Simulation summary

Ge5SSe2Te2 (space group R3m) by PBEsol -> average volume per atom 23 Å^3/atom
PSF3 (space group Pmn2_1), at 1.5 GPa by rVV10 -> average volume per atom 16 Å^3/atom
AlBP2 (space group R3m), at 6 GPa by PBEsol -> average volume per atom 15 Å^3/atom
Sc3Pt2Ga (space group P4/mmm) by HSE06 -> average volume per atom 18 Å^3/atom
InAg3Ca2 (space group Cm) by HSE06 -> average volume per atom 25 Å^3/atom
AgBSe2 (space group Cc), at 4 GPa by PBEsol -> average volume per atom 19 Å^3/atom
Sn2V5Ti (space group P-4m2) by r²SCAN -> average volume per atom 15 Å^3/atom
RhCoW2 (space group Pmm2) by AM05 -> average volume per atom 14 Å^3/atom
NbAgCu4 (space group F-43m) by r²SCAN -> average volume per atom 13 Å^3/atom
In4NP3 (space group R3m), +3% biaxial strain in the (0001) plane by PET-OMAD-S (machine-learned potential) -> average volume per atom 24 Å^3/atom
SnZnAg2S4 (space group Pc) by HISS -> average volume per atom 23 Å^3/atom
Cu5Sc (space group F-43m) by PBEsol -> average volume per atom 13 Å^3/atom
LuSi2NbO8 (space group I-4m2) by r²SCAN -> average volume per atom 11 Å^3/atom
AlNi (space group P2_13) by r²SCAN -> average volume per atom 12 Å^3/atom [lab value: AlNi (Pm-3m): volume = 11.96 Å³/atom (diffraction)]
Al2In2PAs3 (space group R3m) by SevenNet-0 (machine-learned potential) -> average volume per atom 26 Å^3/atom
SiGe (space group Amm2) by MS1 -> average volume per atom 21 Å^3/atom